| crystal | space group | case | functional | mean atomic volume [Å^3/atom] | measured |
|---|---|---|---|---|---|
| PbS2Sn | No. 166 | - | PBEsol | 24.6 | - |
| O5SnW | No. 107 | - | PET-OMAD-S (machine-learned potential) | 18.6 | - |
| CPb2 | No. 44 | external pressure of 4 GPa | PBEsol | 22.7 | - |
| O2Si | No. 139 | - | non-SCC DFTB (tight binding) | 16.7 | O2Si (P3121): volume 12.58 Å³/atom (diffraction) |